Simulation summary

When HfWO₅ [Pm] is calculated with MACE-MPA-0 (machine-learned potential), the mean atomic volume is 14.6 Å3/atom. We ran PBE+D4 on fluoroperovskite caesium calcium fluoride and found that its mean atomic volume is 19.2 Å3/atom. We ran PBE+D3(BJ) on trigonal Te [P3121] and found that its mean atomic volume is 32.0 Å3/atom. As measured, it has a volume of 33.77 Å³/atom (diffraction). We ran PBE+D3(BJ) on In2Te3 [C2/m] and found that its mean atomic volume is 30.8 Å3/atom. Experiment gives In2Te3 (F-43m) a volume of 35.18 Å³/atom (diffraction). We ran DFT-PBEsol on YAlN₂ [P4/mmm] and found that its mean atomic volume is 11.9 Å3/atom. We ran PET-OMat-S (machine-learned potential) on indium metal (In) [P6₃/mmc] and found that its mean atomic volume is 27.6 Å3/atom. In experiments on In (I4/mmm), the volume is 26.14 Å³/atom (diffraction). We ran PET-OMat-S (machine-learned potential) on Pb₂Si₂Ge₃C [Fmm2] and found that its mean atomic volume is 23.5 Å3/atom. When Al₂PAs [R3m] is calculated with DFT-PBE, the mean atomic volume is 22.2 Å3/atom. When hexagonal trisodium bismuthide [P6₃/mmc] is calculated with DFT-PBEsol, the mean atomic volume is 30.6 Å3/atom. When NaGaF₄ [I4̄m2] is calculated with revPBE, the mean atomic volume is 15.0 Å3/atom. When Na₂YV₅O₁₅ [Cmmm] is calculated with PBE+U, the mean atomic volume is 11.7 Å3/atom. We ran DFT-PBEsol on Si3C [P3m1] (+0.8% biaxial strain in the (0001) plane) and found that its mean atomic volume is 15.0 Å3/atom. We ran DFT-PBEsol on B2 PdMg and found that its mean atomic volume is 15.6 Å3/atom. In experiments on it, the volume is 15.78 Å³/atom (diffraction). When LiCdPO₄ [Pnma] (uniaxially strained by -1.5% along [100]) is calculated with PET-OMAD-S (machine-learned potential), the mean atomic volume is 11.5 Å3/atom. In the lab, unstrained LiCdPO4 (Pna21) shows a volume of 11.54 Å³/atom (diffraction). When HfNb2VC4 [R3m] (-0.5% biaxial strain in the (0001) plane) is calculated with DFT-PBE, the mean atomic volume is 10.9 Å3/atom. When TiTaWCo₉ [P3m1] (uniaxially strained by -1.2% along [0001]) is calculated with DFT-PBEsol, the mean atomic volume is 11.1 Å3/atom. When Pt₃NiGeSi₃ [Pm] is calculated with SevenNet-l3i5 (machine-learned potential), the mean atomic volume is 14.9 Å3/atom. When PdNiGe₂ [P2₁/m] is calculated with PET-OMAD-S (machine-learned potential), the mean atomic volume is 14.5 Å3/atom. When TiTaGe₂Si₂ [F222] is calculated with vdW-DF, the mean atomic volume is 16.2 Å3/atom. We ran PET-OMat-S (machine-learned potential) on Fe₂Cu₂InAl [P6̄m2] and found that its mean atomic volume is 13.9 Å3/atom. We ran DFT-PBEsol on CoRh2O4 [Fd-3m] and found that its mean atomic volume is 10.7 Å3/atom. When InGa₄As₃Sb₂ [Cm] is calculated with DFT-PBE, the mean atomic volume is 27.8 Å3/atom. When ReSTe [F-43m] (+1.5% biaxial strain in the (001) plane) is calculated with SevenNet-0 (machine-learned potential), the mean atomic volume is 23.0 Å3/atom. As measured, unstrained ReSTe (F-43m) has a volume of 21.19 Å³/atom (diffraction). When Ba4PbSn5O15 [P4/mmm] (+2% biaxial strain in the (001) plane) is calculated with DFT-PBE, the mean atomic volume is 15.0 Å3/atom. When zinc blende aluminium arsenide [F4̄3m] (uniaxially strained by +1.5% along [111]) is calculated with MACE-MPA-0 (machine-learned potential), the mean atomic volume is 23.5 Å3/atom. In the lab, unstrained AlAs (F-43m) shows a volume of 22.67 Å³/atom (diffraction). When 4H-ZnS [P63mc] is calculated with PET-MAD-S 1.6+D3(BJ) (machine-learned potential), the mean atomic volume is 19.3 Å3/atom. In the lab, it shows a volume of 19.81 Å³/atom (4-layer polytype, diffraction). When TiTaO₄ [P4̄m2] is calculated with RPBE, the mean atomic volume is 10.9 Å3/atom. We ran DFT-PBEsol on RuNiCuAl₃ [P3m1] and found that its mean atomic volume is 12.6 Å3/atom. We ran DFT-PBEsol on Y₂Sc₃N₅ [R3̄m] (-0.75% (101̄0) biaxial strain) and found that its mean atomic volume is 12.3 Å3/atom. We ran DFT-PBEsol on Hf3NbO8 [Pm-3m] (-1.5% biaxial strain in the (001) plane) and found that its mean atomic volume is 10.2 Å3/atom. We ran DFT-PBE on GeSi2 [C2/m] and found that its mean atomic volume is 21.5 Å3/atom. When TaHfC2 [P4/mmm] is calculated with DFT-PBE, the mean atomic volume is 11.8 Å3/atom.